{"compound": "Ag2HgI4", "space_group": "P-42m", "method": "DFT (LDA)", "mean atomic volume [Å3/atom]": 34.3, "lab value": "volume = 36.41 Å³/atom (diffraction)"}
{"compound": "CaRu2BGe2", "space_group": "P4/mmm", "method": "DFT-PBEsol", "bulk elastic modulus [GPa]": 148}
{"compound": "ZnCrO4", "space_group": "P2/c", "method": "DFT-r2SCAN", "volumetric mass density [g cm⁻³]": 5.045, "⟨dNN⟩ [Å]": 1.744, "a [Å]": 4.556, "b-axis length [Å]": 5.615, "unit-cell edge length c [Å]": 4.667, "conventional unit-cell parameter β [°]": 90.82}
{"compound": "tetragonal ordered CuIn0.2Al0.8", "space_group": "P4/mmm", "method": "DFT (LDA)", "remark": "doubtful: it includes the strain energy of another functional's geometry", "formation energy [eV/atom]": -0.07}
{"compound": "FeAuF6", "space_group": "R-3", "method": "DFT-PBEsol", "frequency of the lowest Γ-point optical mode (negative values denote imaginary frequencies) [cm-1]": 71.53}
{"compound": "Cu2In2B", "space_group": "Immm", "method": "DFT-HSE06", "formation energy [eV/atom]": 0.40}
{"compound": "hexagonal Ti4GaSnN2", "space_group": "P-6m2", "system": "cell parameters taken from Zr4GaSnN2", "method": "DFT-HSE06", "theoretical electronic band gap [eV]": 0.00}
{"compound": "rhombohedral LiYTe2", "space_group": "R-3m", "method": "WC", "mean atomic volume [Å3/atom]": 27.6}
{"compound": "tetragonal BaAu2P4", "space_group": "I4/mmm", "method": "MACE-MPA-0 (machine-learned potential)", "frequency of the lowest Γ-point optical mode (negative values denote imaginary frequencies) [cm-1]": 41.96}
{"compound": "orthorhombic Pt4ZnCuAl2", "space_group": "Cmmm", "method": "HSEsol", "N(E) within ~0.2 eV of EF [states/eV per atom]": 0.177, "arithmetic mean of the Voigt and Reuss shear moduli [GPa]": 91.23, "Hill Young's modulus EH [GPa]": 240.6, "VRH Poisson's ratio": 0.319, "longitudinal sound speed in the polycrystalline material [km s⁻¹]": 4.844, "isotropic aggregate VS [km s⁻¹]": 2.498}
{"compound": "NbAl4", "space_group": "R-3m", "method": "optB88-vdW", "frequency of the lowest Γ-point optical mode (negative values denote imaginary frequencies) [cm-1]": 82.73}
{"compound": "trigonal Ga5AlP6", "space_group": "P31m", "method": "DFT-HSE06", "theoretical electronic band gap [eV]": 2.23}
{"compound": "monoclinic scandium orthotantalate", "space_group": "C2/c", "method": "DFT-HSE06", "a [Å]": 6.754, "b-axis length [Å]": 10.63, "unit-cell edge length c [Å]": 4.918, "volumetric mass density [g cm⁻³]": 7.297, "⟨dNN⟩ [Å]": 1.936, "conventional unit-cell parameter β [°]": 131.6}
{"compound": "tetragonal ZnZrN2", "space_group": "I-42d", "method": "optB88-vdW", "remark": "doubtful: it includes the strain energy of another functional's geometry", "formation energy [eV/atom]": -1.02}
{"compound": "tetragonal Co2MnFe", "space_group": "P4/mmm", "method": "DFT (LDA)", "theoretical electronic band gap [eV]": 0.00}
{"compound": "rock-salt titanium(III) nitride", "space_group": "Fm-3m", "system": "(111) in-plane biaxial strain of +2%", "method": "DFT-r2SCAN", "frequency of the lowest Γ-point optical mode (negative values denote imaginary frequencies) [cm-1]": 486.9}
{"compound": "tetragonal Hf2NbSb", "space_group": "P4/mmm", "method": "DFT-r2SCAN", "formation energy [eV/atom]": -0.38}
{"compound": "tetragonal PdCo8", "space_group": "I4/mmm", "system": "(001) in-plane biaxial strain of +2%", "method": "r2SCAN+rVV10", "N(E) within ~0.2 eV of EF [states/eV per atom]": 0.736, "spin polarization near EF [%]": -63.48, "largest on-site spin moment [μ_B]": 1.990, "strain energy Es [meV atom⁻¹]": 5.439, "avg. in-plane stress (+ = tension) [GPa]": 3.668}
{"compound": "BiAsO4", "space_group": "I41/a", "method": "DFT-PBEsol", "formation energy [eV/atom]": -1.37, "lab value": "BiAsO4 (phase not stated): formation enthalpy = -795.21 kJ/mol (298.15 K)"}
{"compound": "orthorhombic Mg3Hf3NiPd5", "space_group": "Cmm2", "system": "at 16 GPa", "method": "rev-vdW-DF2", "N(E) within ~0.4 eV of EF [states/eV per atom]": 0.632}
{"compound": "tetragonal HfTi5N6", "space_group": "P4/mmm", "method": "vdW-DF3-opt1", "N(E) within ~0.4 eV of EF [states/eV per atom]": 0.393}
{"compound": "tetragonal HfSbBi", "space_group": "P4/nmm", "method": "DFT-HSE06", "mean atomic volume [Å3/atom]": 25.7}
{"compound": "rhombohedral Mg3Cd4S5Se2", "space_group": "R3m", "method": "DFT-HSE06", "theoretical electronic band gap [eV]": 2.58}
{"compound": "monoclinic Cd3Ga3Bi3SeS2", "space_group": "Cm", "method": "r2SCAN+rVV10+SOC", "mean atomic volume [Å3/atom]": 28.8}
{"compound": "tetragonal bismuth antimonate", "space_group": "I4_1/a", "method": "DFT-r2SCAN", "remark": "without LO-TO splitting", "highest phonon wavenumber at q = 0 (without LO–TO splitting) [cm-1]": 715, "lab value": "BiSbO4 (C2/c): highest zone-centre phonon = 783 cm⁻¹ (powder, Raman)"}
{"compound": "Bi4As2TeSe3", "space_group": "Cm", "method": "DFT-r2SCAN", "theoretical direct band gap [eV]": 0.313}
{"compound": "orthorhombic TaZr2Ge6", "space_group": "C222", "method": "vdW-DF3-opt1", "formation energy [eV/atom]": -0.48}
{"compound": "orthorhombic V2Cu", "space_group": "Fmmm", "method": "DFT-HSE06", "formation energy [eV/atom]": 0.02}
{"compound": "trigonal ordered Ga0.25Al0.75P0.75Sb0.25", "space_group": "P3m1", "method": "DFT-PBEsol", "elastic stiffness c44 [GPa]": 30.99, "VRH Poisson's ratio": 0.285, "empirical Vickers hardness estimate [GPa]": 5.581, "longitudinal sound speed in the polycrystalline material [km s⁻¹]": 6.017, "isotropic aggregate VS [km s⁻¹]": 3.299, "Debye temperature from elastic constants [K]": 388.9}
{"compound": "cubic MgTiPtZn", "space_group": "F-43m", "method": "DFT-r2SCAN", "formation energy [eV/atom]": -0.63}
{"compound": "tetragonal ErZrTi2P2", "space_group": "I4mm", "method": "DFT-HSE06", "remark": "doubtful", "mean atomic volume [Å3/atom]": 17.6}
{"compound": "cubic CaZrZnGa", "space_group": "F-43m", "method": "MACE-MPA-0 (machine-learned potential)", "longitudinal sound speed in the polycrystalline material [km s⁻¹]": 4.376, "isotropic aggregate VS [km s⁻¹]": 2.429, "Debye temperature from elastic constants [K]": 294.2}